DFT results

N2NbTi (Pmm2, orthorhombic), C_N (next to 4 Nb and 2 Ti), 25% C-doped
functional: PBE
DOS within ~0.4 eV of E_F: 0.672 states/eV per atom

orthorhombic AgInS2
functional: r²SCAN
calculated lowest direct band-gap energy E_dir: 0.967 eV
lab value: band gap = 1.98 eV (300 K, polarized electroreflectance)

Cu2CoSnS4 (I-42m), Cr substituting for Co, 1 in 4
functional: PBEsol
remark: doubtful: the moment doesn't fit the electron count, so bands are partly filled on this k-mesh
total spin magnetic moment of the cell: 0.738 Bohr magnetons
maximum site-projected spin moment: 2.682 Bohr magnetons

Al2As3In (Imm2, orthorhombic), (010) facet, 6.2 Å thin film
functional: PBEsol+D3(BJ)
calculated lowest direct band-gap energy E_dir: 0.728 eV

CoCu (P6_3/mmc, hexagonal), (10-10) facet, 4.3 Å thin film
functional: PBEsol
net magnetization: 0.9 μ_B/atom

Cd2SSe (R3m), (11-20) surface, 8.6 Å film
functional: HSE06
calculated lowest direct band-gap energy E_dir: 2.421 eV

N3TaW2 (P-6m2, hexagonal)
functional: PBEsol
DOS within ~0.4 eV of E_F: 0.457 states/eV per atom

Na3As-type Li3P, (11-20) facet, 6.3 Å thin film
functional: r²SCAN
remark: doubtful: it includes the strain energy of another functional's geometry
E_surf: 0.8 J/m2

B19 AuTi, (110) facet, 7.3 Å thin film
functional: r²SCAN
DOS within ~0.2 eV of E_F: 0.825 states/eV per atom
spin polarization around the Fermi energy: 27.35 %
maximum site-projected spin moment: 0.950 Bohr magnetons

CaMn5S6 (C2/m, monoclinic)
functional: PBE
remark: not the ground state
net magnetization: 2.0 μ_B/atom

AuPd (R-3m, rhombohedral), Pt_Au, +0.8% (0001) biaxial strain ({111} of the parent cubic lattice), 1 out of 16 replaced
functional: revPBE
remark: doubtful: it includes the strain energy of another functional's geometry
ΔE_sub: 0.3 eV

CoCu3 (Fm-3m, cubic), (110) facet, 4.1 Å thin film
functional: EAM (force field)
E_surf: 1.6 J/m2

TaTe2 (P6_3/mmc, hexagonal), As_Te, 1 out of 16
functional: SevenNet-0 (machine-learned potential)
remark: doubtful: it includes the strain energy of another functional's geometry
ΔE_sub: 0.2 eV

AlCu (R-3m, rhombohedral), (10-10) facet, 4.8 Å thin film
functional: PBEsol
work function φ: 4.5 eV

In2PAs (P-4m2), neutral In-on-P antisite, 32-atom cell
functional: PBEsol
calculated energy gap between occupied and unoccupied states: 0.000 eV

hexagonal GaN, (10-10) facet, 8.3 Å thin film
functional: PBE
ionization potential: 5.7 eV
lab value: GaN (P63mc): ionisation energy = 7.5 eV (p-type; sum of electron affinity and band gap)

MgS2SeZn2 (I-4m2, tetragonal)
functional: HSE06@PBE
calculated lowest direct band-gap energy E_dir: 2.944 eV

Co2Pd (P-3m1, trigonal), (11-20) facet, 6.6 Å thin film
functional: MACE-MPA-0 (machine-learned potential)
E_surf: 1.8 J/m2

ordered Mg0.5Zn0.5O (R-3m, rhombohedral), In_Zn, 1 out of 7
functional: PBE
calculated widest DOS gap near the Fermi level E_F: 1.984 eV
calculated energy gap between occupied and unoccupied states: 0.000 eV
lab value: Mg0.5Zn0.5O (alloy): band gap = 4.5 eV (film)

Cu3SbSe4 (I-42m, tetragonal), neutral Cu_Sb, 32-atom supercell, elemental reference states
functional: PBEsol
E_form: 0.4 eV

AsCuSiZr (P4/nmm, tetragonal), neutral V_Cu, 32-atom supercell, elemental reference states
functional: optB86b-vdW
remark: doubtful: it includes the strain energy of another functional's geometry
E_form: 0.1 eV

MgO3Zn2 (I-4m2, tetragonal), neutral V_O (next to 4 Zn), referenced to the elemental phases, 30 atoms per supercell, biaxial ε_∥ = -2.4% in (001)
functional: BLYP
remark: doubtful: it includes the strain energy of another functional's geometry
E_form: 3.2 eV

ordered Si0.75Ge0.25O2 (P-4m2, tetragonal)
functional: HSE06+D3(BJ)
remark: doubtful: it includes the strain energy of another functional's geometry
mixing enthalpy with respect to Fd-3m SiO2 and Fd-3m GeO2: 8.221 meV atom⁻¹

BPS4 (I-4, tetragonal), (100) facet, 5.3 Å thin film
functional: PBE0@PBE
ionization potential: 6.8 eV

Hf2GeSiO8 (C2/m)
functional: r²SCAN
heat of formation: -3.0 eV/atom

MgY2Ge2 (P4/mbm), Si substituting for Ge, 25% Si
functional: LDA
DOS within ~0.4 eV of E_F: 0.326 states/eV per atom

Al6As3PSb2 (Pm, monoclinic)
functional: r²SCAN
cell volume per atom: 25 Å³/atom

Au2Mn (I4/mmm, tetragonal), (001) facet, 8.7 Å thin film
functional: LDA
E_surf: 2.2 J/m2

Ta (Im-3m), (110) surface, 9.3 Å film
functional: PBEsol
E_surf: 2.6 J/m2
lab value: Ta (Im-3m): mean surface energy = 2.5 J/m² (solid at melting point)

SnTi2Zn (Pmmm, orthorhombic), (110) facet, 11.8 Å thin film
functional: PW91
remark: doubtful: it includes the strain energy of another functional's geometry
E_surf: 1.1 J/m2

AlO3Sc (R3c, rhombohedral), (11-20) facet, 7.6 Å thin film
functional: PBE
remark: doubtful: it includes the strain energy of another functional's geometry
E_surf: 1.4 J/m2

BaCd2Sb2 (P-3m1, trigonal)
functional: PBEsol
cell length a: 4.760 Å
unit-cell parameter c: 7.976 Å
mass density: 6.425 g cm⁻³
average nearest-neighbor distance ⟨d_NN⟩: 2.988 Å
minimum interatomic distance: 2.870 Å
lab value: a = 4.77, c = 8.08 Å (single crystal, single-crystal X-ray diffraction)